Calculated properties

Crystal & Symmetry & Case & observed & Functional & Mean atomic volume [A^3/atom] \\
\hline
VCo & P4/mmm & no spin & - & r²SCAN & 11.4 \\
Re1 Se6 Ta2 & Cm & - & - & optB88-vdW & 21.8 \\
Zn6Ge3Se5S7 & P2221 & - & - & r²SCAN & 22.2 \\
tetragonal LiBO$_{2}$ & No. 122 & - & LiBO2 (P21/c): volume 9.26 Å³/atom (diffraction) & r²SCAN & 7.1 \\
tetragonal HgCdGeSe$_{4}$ & No. 82 & - & - & r2SCAN+rVV10 & 26.4 \\
K2WP2 & Ibam & - & - & r2SCAN+rVV10 & 27.7 \\
irarsite (IrAsS) & P213 & - & - & r²SCAN & 16.4 \\
orthorhombic Zr$_{2}$Be$_{3}$Si & No. 59 & - & - & r²SCAN & 14.1 \\